Computed values

compound, symmetry, system, method, remark, result, observed
stannic sulfide (SnS₂), -, sheet, PBE+D3(BJ), -, ionization potential 6.76 eV, -
Sc2InGaAl2N6, P4mm, 1 + 1 superlattice, PET-OMat-S (machine-learned potential), -, average volume per atom 10.6 A^3/atom, -
ordered PbS₀.₅Se₀.₂₅Te₀.₂₅, Pm, -, DFT-LDA, doubtful: it includes the strain energy of another functional's geometry, E_form -0.47 eV per atom, -
GeScSbSe₄, -, "sheet, two layers, parallel, Se over Se", PBE+D3(BJ), -, interlayer binding energy of the bilayer 0.258 J/m2, -
molybdenum(IV) sulfide (MoS₂), -, "sheet, two layers, turned 180°, S over a hollow", HSE03, -, CBM depth below vacuum 4.06 eV, -
ordered Cs₀.₅K₀.₅AlF₄, P4̄m2, 1 + 1 superlattice, rSCAN, -, electron band mass 0.57 m_e, -
Rb2Au6P2IBr, P3m1, 2 + 2 superlattice, DFT (PBEsol), doubtful, mean bond length at the I site for 3-fold coordination 2.815 Å, -
ε-tantalum(III) nitride, P6̄2m, -, LAK, -, average volume per atom 11.7 A^3/atom, volume 11.34 Å³/atom (diffraction)